First-principles data

Crystal; Space group; System; Functional; Remark; Result; lab value
2H delafossite silver aluminum oxide; -; -; PBEsol+D3(BJ); without LO-TO splitting; highest-frequency Γ mode without LO–TO splitting 800 cm^-1; AgAlO2 (3-layer polytype, R-3m): highest zone-centre phonon 711 cm⁻¹ (powder, Raman)
hexagonal Al₃As₂Sb; P6₃mc; -; PET-OMat-S (machine-learned potential); -; formation energy -0.33 eV atom⁻¹; -
cubic AlAuYLi; F4̄3m; -; r²SCAN; -; conduction-band effective mass 0.51 m_0; -
Al3PO7; R3m; -; r²SCAN; without LO-TO splitting; highest-frequency Γ mode without LO–TO splitting 1194 cm^-1; -
monoclinic ZnMnSr₂O₂Se₂; Cm; -; r²SCAN; -; conduction-band effective mass 0.24 m_0; -
BeHg3S4; I-42m; -; HSE; -; calculated direct band gap 1.386 eV; -
rhombohedral AlAgRu₄Mo₂; R3̄m; -; r²SCAN; -; volume per atom 14.5 Å³ per atom; -
monoclinic BSCl; P2₁/m; -; GW (G₀W₀@PBE); -; calculated band gap 4.35 eV; -
trigonal CuNiRu; P3m1; -; WC; -; "density of states within about 0.2 eV of the Fermi energy 1.114 states/eV per atom; Fermi velocity averaged over the Fermi surface 3.186 10⁵ m/s"; -
tetragonal AlSr₃; P4/mmm; -; GGA-PBEsol; -; resistivity ρ at 300 K 46.2 μΩ cm; -
Ag2Al2STeSe2; C2; +1% biaxial strain in the (001) plane; B1WC; -; calculated direct band gap 2.174 eV; -
Li6SbO5I; F-43m; on the lattice of Li6PO5I; DD-r2SCANH; -; calculated direct band gap 5.566 eV; -
Hf3TaO; Pm-3m; -; GGA-PBEsol; without LO-TO splitting; highest-frequency Γ mode without LO–TO splitting 500 cm^-1; -
A15 trivanadium silicide; Pm3̄n; -2% uniaxial strain along [110]; HSE; -; volume per atom 12.6 Å³ per atom; unstrained V3Si (Pm-3n): volume 13.03 Å³/atom (diffraction)
Sc4AsSb2Bi; P2/m; -3.6% biaxial strain in the (001) plane, other dimensions held; OFR2; -; density of states within about 0.2 eV of the Fermi energy 0.168 states/eV per atom; -
cubic SnCoCe₃; Pm3̄m; -; GGA-PBEsol; -; bulk modulus 65 GPa; -
monoclinic AuNaGeSe₂; P2/c; -; GGA-PBEsol; -; volume per atom 24.4 Å³ per atom; -
MgCuZn; Imma; -; GGA-PBEsol; -; "density of states within about 0.2 eV of the Fermi energy 0.249 states/eV per atom; direction-averaged ωp 6.498 eV; ρ × λ (directional average) 11.98 10⁻¹⁶ Ω m²"; -
orthorhombic PdCoTi₄; Cmmm; -; RPA@r2SCAN; -; formation energy -0.33 eV atom⁻¹; -
VOCl; C2/m; -; rVV10; -; net spin moment 0.67 μ_B/atom; -
cubic Cu₂YMg; Fm3̄m; -; HSE; -; "density of states within about 0.2 eV of the Fermi energy 0.719 states/eV per atom; Fermi velocity averaged over the Fermi surface 5.406 10⁵ m/s; Voigt–Reuss–Hill shear modulus 15.54 GPa; Hill-averaged Young's modulus 43.29 GPa; stiffness matrix element C11 95.07 GPa; stiffness matrix element C12 53.89 GPa"; -
cubic PdScP; F4̄3m; -; WC; -; conduction-band effective mass 0.60 m_0; -
CsK3BeBi2; R3m; -; HSE; -; "ω_max(Γ) of the simulation cell 655.0 cm^-1; Cs₄BeBi₂–K₄BeBi₂ mixing energy (R3̄m endmembers as reference) 11.17 meV per atom"; -
trigonal AgScSe₂; P3m1; -; SevenNet-0 (machine-learned potential); -; frequency of the lowest Γ-point optical mode (negative values denote imaginary frequencies) 44.42 cm^-1; -